Computed values

YSF in P4/nmm was studied in HSE06+BSE, where its Eb^exc of the direct-exciton ground state equals 0.551 eV and its BSE refractive index at 589 nm equals 2.457.
tetragonal BaCa₄Cd in #123 (-3% biaxial strain parallel to (001)) was studied in AM05, where its lowest zone-center optical phonon frequency (negative if imaginary) equals 37.71 cm⁻¹.
Cs4BaSr3Bi4 in I-42m (+0.8% biaxial strain in the (001) plane) was studied in r²SCAN (remark: without LO-TO splitting), where its highest Γ-point phonon frequency equals 132 cm⁻¹.
fluorite-type CrO2 in Fm-3m was studied in PBEsol, where its mean atomic volume equals 8 Å³ per atom. As measured, CrO2 (P42/mnm) has a volume of 9.50 Å³/atom (diffraction).
Within HSE06, monoclinic Hf₂MoC₃ in #12 is found to have a theoretical VBM–CBM gap of 0.0 eV.
LaCuO in P4/nmm was studied in r²SCAN (remark: without LO-TO splitting), where its highest Γ-point phonon frequency equals 462 cm⁻¹.
Within MACE-MPA-0 (machine-learned potential), tetragonal Cu₂SnSiP₄ in #82 is found to have an enthalpy of formation of -0.1 eV/atom.
monoclinic Ca₄Al₃GaO₁₀ in #12 was studied in PBEsol, where its Hill-averaged shear modulus GH equals 67.07 GPa, its isotropic Young's modulus in the Voigt–Reuss–Hill (VRH) scheme equals 172.9 GPa, its highest zone-center phonon frequency of the computed cell equals 795.7 cm⁻¹, its formation energy referenced to the Fmmm phases of Ca₂Al₂O₅ and Ca₂Ga₂O₅ equals 9.251 meV/atom, its Poisson's ratio νH in the Hill approximation equals 0.289 and its longitudinal wave speed cL in a polycrystal equals 7.773 km/s.
Within PET-OMat-S (machine-learned potential), trigonal HgZn₃Se₃Te in #156 is found to have a mean atomic volume of 27 Å³ per atom.
monoclinic YSi in #11 was studied in HSE06, where its theoretical VBM–CBM gap equals 0.0 eV. Experiment gives YSi (Cmcm) a band gap of 0 eV (metallic, no gap).
Within r²SCAN, rhombohedral In₃Al₄P₄As₃ in #160 is found to have an enthalpy of formation of -0.5 eV/atom.
Within r²SCAN, tetragonal Ba₂RuAgC in #123 is found to have a mean atomic volume of 27 Å³ per atom.
Within PET-MAD-S 1.6 (machine-learned potential), Ir4PdAuZn6 in I4/mmm (-1% uniaxial strain along [001]) is found to have a mean atomic volume of 14 Å³ per atom.
cubic LiTiPdGa in #216 was studied in BEEF-vdW, where its enthalpy of formation equals -0.5 eV/atom.
rhombohedral Ga₄AlP₂As₃ in #160 was studied in AK13, where its CBM effective mass equals 0.17 m_0.
Within PBEsol, tetragonal RbNaLi₂Se₂ in #99 is found to have a Debye temperature (elastic) of 225.5 K.
SnGe4C in I-4m2 (at 2 GPa) was studied in r²SCAN, where its lowest zone-center optical phonon frequency (negative if imaginary) equals 55.69 cm⁻¹.
tetragonal BaNiGe in #129 (lattice fixed to that of CaNiGe) was studied in HSE06, where its electronic density of states near the Fermi level (within about 0.2 eV) equals 0.713 states/eV per atom.
orthorhombic TaVC₂ in #59 was studied in HSE06, where its theoretical VBM–CBM gap equals 0.0 eV.
Within r²SCAN, LiCu2PSe4 in I-42m (remark: without LO-TO splitting) is found to have a highest Γ-point phonon frequency of 383 cm⁻¹.
LuPt in Cmcm was studied in r²SCAN, where its theoretical VBM–CBM gap equals 0.0 eV.
CaInSeS in R3m was studied in HSE12s, where its electronic density of states near the Fermi level (within about 0.2 eV) equals 0.640 states/eV per atom and its average band velocity magnitude at EF equals 2.590 10⁵ m/s.
ZB GaAs (uniaxial strain ∥ [001]: +4.5%) was studied in WC (remark: doubtful: the gap is so narrow that the bands may be crossed or inverted), where its theoretical VBM–CBM gap equals 0.1 eV. When unstrained GaAs (zincblende, F-43m) is measured, the band gap is 1.42 eV (300 K, spectroscopic ellipsometry).
hexagonal CaAgSb in #186 was studied in mBEEF, where its mean atomic volume equals 25 Å³ per atom. Measurements on CaAgSb (Pnma) find a volume of 24.75 Å³/atom (diffraction).